{"formula": "tetragonal HgBe4S5", "sg": "I-4", "xc": "HSE06 with spin-orbit coupling", "computed band gap Eg [eV]": 4.26}
{"formula": "rhombohedral LaAg8Al7O16", "sg": "R-3m", "xc": "HSE06", "computed band gap Eg [eV]": 2.64}
{"formula": "monoclinic Li4ZnGe2Te3S4", "sg": "Cc", "xc": "HSE06", "computed band gap Eg [eV]": 2.67}
{"formula": "GeSb3Te6", "sg": "P21/m", "xc": "r²SCAN+rVV10", "computed band gap Eg [eV]": 0.00}
{"formula": "tetragonal AgCu3I4", "sg": "I-42m", "xc": "HSE06", "computed band gap Eg [eV]": 2.52}
{"formula": "triclinic W7PoO24", "sg": "P1", "xc": "r²SCAN+U", "computed band gap Eg [eV]": 1.09}
{"formula": "Ti2Co2SnTe", "sg": "P-4m2", "xc": "HSE06", "computed band gap Eg [eV]": 1.32}
{"formula": "orthorhombic K2MgZnAs2", "sg": "Ibam", "xc": "HSE06", "computed band gap Eg [eV]": 1.72}
{"formula": "NaMn2FeO6", "sg": "Pnma", "xc": "PBE0", "computed band gap Eg [eV]": 3.52}
{"formula": "cubic Ru2TaIn", "sg": "Fm-3m", "xc": "HSE06", "computed band gap Eg [eV]": 0.41}
{"formula": "BeNiF6", "sg": "P21/c", "xc": "HSE06", "computed band gap Eg [eV]": 3.45}
{"formula": "monoclinic La2CrO6", "sg": "C2/c", "measured": "band gap = 2.39 eV (powder, diffuse reflectance absorption edge)", "xc": "r²SCAN+U", "computed band gap Eg [eV]": 2.26}
{"formula": "Rb3TaO4", "sg": "P213", "xc": "HSE06", "computed band gap Eg [eV]": 5.11}
{"formula": "hexagonal LaY2In3O9", "sg": "P63cm", "xc": "HSE06", "computed band gap Eg [eV]": 3.62}
{"formula": "trigonal KSi18C18H12Br", "sg": "P312", "xc": "HSE06", "computed band gap Eg [eV]": 4.14}
{"formula": "2H-AuAlO2", "sg": "P63/mmc", "xc": "evGW0", "computed band gap Eg [eV]": 2.02}
{"formula": "monoclinic B9C3N8", "sg": "C2/m", "xc": "r²SCAN", "computed band gap Eg [eV]": 0.23}
{"formula": "tetragonal KSr3N6", "sg": "P4/nmm", "xc": "HSE06", "computed band gap Eg [eV]": 0.00}
{"formula": "monoclinic Ba8GdZrTi5TaO24", "sg": "Cm", "xc": "HSE06", "computed band gap Eg [eV]": 3.87}
{"formula": "hexagonal CeB2", "sg": "P6/mmm", "xc": "r²SCAN", "computed band gap Eg [eV]": 0.00}
{"formula": "monoclinic Li2Al2TiSi3O12", "sg": "P21", "xc": "HSE06", "computed band gap Eg [eV]": 5.68}
{"formula": "CaB2O4-I", "xc": "HSE06", "computed band gap Eg [eV]": 7.23}
{"formula": "tetragonal Cd4ZnBe3S8", "sg": "P-4", "xc": "G0W0 with spin-orbit coupling", "computed band gap Eg [eV]": 3.70}
{"formula": "monoclinic Al3SbI6", "sg": "Cm", "xc": "HSE06", "computed band gap Eg [eV]": 2.04}